First-principles data

r²SCAN run on Y24AgAl7O48 (Cm), (111) surface finished: surface energy = 1.41 J/m2
r²SCAN+U run on brannerite-type ZnV2O6 finished: calculated least direct gap = 2.67 eV; vs experimental value: smallest direct gap 2.6 eV (powder, diffuse reflectance)
HSEsol run on Mg4HgCd11Te16 (I-42m) finished: volume = 33.9 Å³/atom
r²SCAN+U run on O7 P2 W1 (Pa-3) finished: volume = 14.2 Å³/atom; vs experimental value: volume 12.56 Å³/atom (diffraction)
r²SCANh run on Ca1 O6 Si1 Te1 (P312) finished: volume = 11.7 Å³/atom
r²SCAN+rVV10 run on La3CuGeSe7 (P63) finished: bulk modulus = 58 GPa
r²SCAN run on F40 Ga7 Sn8 W1 (P-1) finished: density = 5.01 g/cm³, energy above competing phases = 29 meV/atom, cohesive energy = 4.22 eV/atom
r²SCAN+rVV10 run on Zr3PbC (Cmcm) finished: net magnetic moment = 0.00 μB/atom
r²SCAN run on Au1 In1 O2 (P6_3/mmc) finished: volume = 14.8 Å³/atom
r²SCAN+rVV10 run on Ag2CdSiTe2S2 (C2), (100) surface finished: surface energy = 0.36 J/m2
r²SCAN run on La6Ir3Ga (P21/m) finished: bulk modulus = 53 GPa
HSEsol run on Cu2MoO4 (I41/amd) finished: calculated band gap = 2.78 eV
r²SCAN run on As3 Ge3 Rb1 (Pnma) finished: static permittivity that screens a point charge = 11.2
PBEsol+U+V (U and V by linear response) run on Mo1 O6 V3 (R3), element: Mo finished: largest moment of an atom by PBEsol+U+V = 1.65 μB
r²SCAN run on In3 Pd4 Zn1 (P4/mmm) finished: bulk modulus = 139 GPa
r²SCAN run on Al4 Au4 La3 (Immm) finished: shear modulus = 36 GPa, Young's modulus = 96 GPa